Simulation summary

| Formula | Space group | Theory | Volume [Å³ per atom] | measured |
|---|---|---|---|---|
| monoclinic Hf4CuSi4 (hafnium copper silicide) | C2/m | DFT (r2SCAN) | 16.3 | volume = 16.43 Å³/atom (296 K, diffraction) |